crystal & space group & case & theory & remark & result & expt. \\
\hline
Y4Au3Li & P4/mmm & - & PET-OMat-S (machine-learned potential) & - & volume 23.8 Å^3/atom & - \\
monoclinic Cd$_{3}$InGa$_{2}$Sb$_{3}$S$_{3}$ & Cm, monoclinic & - & r2SCAN+D3(BJ) & doubtful: it includes the strain energy of another functional's geometry & formation enthalpy -0.49 eV/atom & - \\
tetragonal LaZr$_{5}$Al$_{4}$ & P4/mmm, tetragonal & - & WC & - & DOS near E$_{F}$ (about ±0.2 eV) 0.798 states/eV per atom & - \\
Ta4Au & Fmmm & -3% biaxial strain in the (010) plane & PBEsol & without LO-TO splitting & highest phonon wavenumber at q = 0 (without LO–TO splitting) 189 cm^-1 & - \\
Li3Zn & I4/mmm & on the lattice of Pd3Zn & WC & - & computed VBM–CBM gap 0.00 eV & - \\
chalcopyrite CdGeP2 & I-42d & - & HSE06 & - & computed VBM–CBM gap 1.71 eV & band gap = 1.72 eV \\
tetragonal ordered Na$_{0.5}$Li$_{1.5}$Se & P$\bar{4}$m2, tetragonal & - & DD-r2SCANH & - & computed VBM–CBM gap 4.85 eV & - \\
tetragonal SnTe & P4$_{2}$/mmc, tetragonal & in the unit cell of PtTe & LDA & - & mean Fermi speed 7.752 10⁵ m/s & - \\
cubic ordered Hf$_{0.5}$Zr$_{0.5}$Mn$_{2}$ & F$\bar{4}$3m, cubic & -0.5% uniaxial deformation along [110] & PBEsol & without LO-TO splitting & highest phonon wavenumber at q = 0 (without LO–TO splitting) 332 cm^-1 & - \\
rhombohedral Bi$_{2}$Sc$_{2}$STe$_{5}$ & R3m, rhombohedral & - & HISS & - & computed smallest direct gap 1.261 eV & - \\
trigonal ZrSn$_{2}$S$_{4}$Se$_{2}$ & P3m1, trigonal & 4 GPa & PET-OMat-S+D3(BJ) (machine-learned potential) & - & volume 21.2 Å^3/atom & - \\
rhombohedral Al$_{5}$P$_{2}$AsSb$_{2}$ & R3m, rhombohedral & biaxial ε$_{∥}$ = -2%, (0001) plane & r2SCAN & without LO-TO splitting & highest phonon wavenumber at q = 0 (without LO–TO splitting) 454 cm^-1 & - \\
Pb2SnF8 & C2/m & - & PBEsol & - & ε(0) 13.9 & - \\
orthorhombic Pt$_{2}$Co$_{5}$NiGe$_{4}$ & Fmm2, orthorhombic & - & SevenNet-0 (machine-learned potential) & - & formation enthalpy -0.24 eV/atom & - \\
cubic RuIr$_{7}$ & Fm$\bar{3}$m, cubic & - & BEEF-vdW & - & Poisson's ratio (Hill) 0.229; polycrystalline longitudinal sound velocity 5.447 km s⁻¹; transverse elastic wave velocity in the polycrystal 3.230 km s⁻¹; Debye temperature from elastic constants 436.5 K & - \\
tetragonal Al$_{2}$CTe & I$\bar{4}$2d, tetragonal & - & PET-OMat-S (machine-learned potential) & without LO-TO splitting & highest phonon wavenumber at q = 0 (without LO–TO splitting) 694 cm^-1 & - \\